First-principles data

Compound & Symmetry & Case & lab value & Functional & Remark & Volume per atom [Å3/atom] \\
\hline
Ge2In2STe4 & P-3m1 & - & - & SCAN+rVV10 & doubtful: the cell isn't fully relaxed & 27.5 \\
full-Heusler HfNi2Sn & Fm-3m & - & volume 15.19 Å³/atom (diffraction) & optB86b-vdW & - & 15.2 \\
B2NP & P3m1 & +3% biaxial strain parallel to (10-10) & - & HSE06 & - & 9.1 \\
Rh2PdAuNi4Ge4 & I4mm & +1.6% biaxial strain parallel to (001) & - & HSE06 & - & 13.5 \\
KIrS2 & P-3m1 & - & - & optB88-vdW & - & 20.6 \\
Zr2V2CN & P2/m & - & - & PBEsol & - & 13.3 \\
SnPtS2Se2 & P-3m1 & +2% biaxial strain parallel to (0001) & - & rVV10 & - & 22.9 \\
Sc9Ni2Pd & Immm & - & - & r2SCAN+rVV10 & - & 20.2 \\
Pt2Cu3Ag3 & Fmmm & - & - & HSE06 & - & 14.9 \\
Cu3AsS4 & P-43m & -2% [110] uniaxial strain & unstrained Cu3AsS4 (Pmn21): volume 18.27 Å³/atom (diffraction) & HSE06 & - & 18.3 \\
D022 niobium trialuminide & - & -1% [100] uniaxial strain & - & r²SCAN & - & 15.7 \\
Y3Au2CuAl3 & P-62m & - & - & MACE-MPA-0 (machine-learned potential) & - & 20.7 \\